Simulation summary

tetragonal K2ZnSiSe4 (space group I-4), keeping the K2CdSiSe4 lattice by HSE06@PBE => computed smallest direct gap 2.831 eV
trigonal SiH (space group P-3m1) by rev-vdW-DF2 => computed smallest direct gap 2.116 eV
orthorhombic Y2TaNbO8 (space group Immm) by HSE06@PBE => computed smallest direct gap 4.410 eV
cubic STO, uniaxial strain ∥ [001]: +1% by GW (G0W0 from PBE) => computed smallest direct gap 3.555 eV [experimental value: unstrained SrTiO3 (cubic perovskite, Pm-3m): smallest direct gap = 3.77 eV (single crystal, 300 K, spectroscopic ellipsometry)]
tetragonal LiAuRe2O8 (space group I-4) by DFT (PBEsol) => computed smallest direct gap 1.184 eV
La2O3 (space group P6/mmm), started as P-62m by r2SCANh+D4 => computed smallest direct gap 3.159 eV [experimental value: La2O3 (C-form, Ia-3): optical gap = 5.6 eV (film, onset of strong absorption, UV absorption edge)]
Ta3SeI7 (space group P63mc), at 4 GPa by rev-vdW-DF2 => computed smallest direct gap 0.581 eV
H2CdGeO4 (space group Pm), +1% biaxial strain in the (001) plane by HSE06@PBE => computed smallest direct gap 3.106 eV
trigonal lanthanum yttrium oxide (LaYO3) (space group P3m1) by HSEsol => computed smallest direct gap 5.900 eV
MgZn2O3 (space group P3m1), at 2 GPa by rev-vdW-DF2 => computed smallest direct gap 1.261 eV [experimental value: MgZn2O3 (alloy, P63mc): band gap = 3.99 eV (film, optical transmission)]
rhombohedral thallium arsenic selenide (Tl3AsSe3) (space group R3m) by DFT (PBEsol) => computed smallest direct gap 0.280 eV [experimental value: band gap = 1.3 eV]
NaLiB2O4 (space group I-4), -2.4% uniaxial strain along [110] by DFT (PBEsol) => computed smallest direct gap 6.643 eV
Ga3AlIn2N6 (space group P31m) by mBJ => computed smallest direct gap 2.381 eV
Ge5STe4 (space group Cm), +1.2% biaxial strain in the (001) plane by DFT (PBEsol) => computed smallest direct gap 0.466 eV
molybdenum disulphide (MoS2), freestanding sheet, keeping the MoSe2 lattice by MS2 => computed smallest direct gap 1.344 eV
trigonal SnGe2SeTe2 (space group P3m1), strained +1.8% in shear between [0001] and [1-100] by HSE06@PBE => computed smallest direct gap 0.412 eV
tetragonal Ba4HfZrPb2O12 (space group P4/mmm) by r2SCAN meta-GGA => computed smallest direct gap 0.631 eV
Al8Te3Se3S2 (space group P3m1) by HSE06@PBE => computed smallest direct gap 1.820 eV
trigonal CdPbTe2 (space group P3m1) by DFT-LDA => computed smallest direct gap 1.426 eV
La3LuO6 (space group Pm), +5.4% shear strain between [001] and [010] by HSE06@PBE => computed smallest direct gap 5.920 eV
tetragonal CsReS4 (space group I41/amd) by HSE06@PBE => computed smallest direct gap 1.789 eV
hexagonal H4NF (space group P63mc) by GW (G0W0 from PBE) => computed smallest direct gap 10.06 eV
rhombohedral Li2TaNbO6 (space group R3) by HSE06@PBE => computed smallest direct gap 5.515 eV
monoclinic LiAgGeS3 (space group P21) by HSE03 => computed smallest direct gap 2.452 eV